Experimentally, SO2 (Aea2) at ambient pressure has a highest zone-centre phonon of 1322 cm⁻¹ (infrared absorption). Within PET-OMat-S+D3(BJ) (machine-learned potential), SO2 (P2_12_12_1) (at a pressure of 4 GPa) (remark: without LO-TO splitting) is found to have an ω_max(Γ) of 1244 cm^-1.
MoS3 (Imma) ((001)-plane biaxial strain: +1%) was studied in HSE06 (remark: without LO-TO splitting), where its ω_max(Γ) equals 469 cm^-1.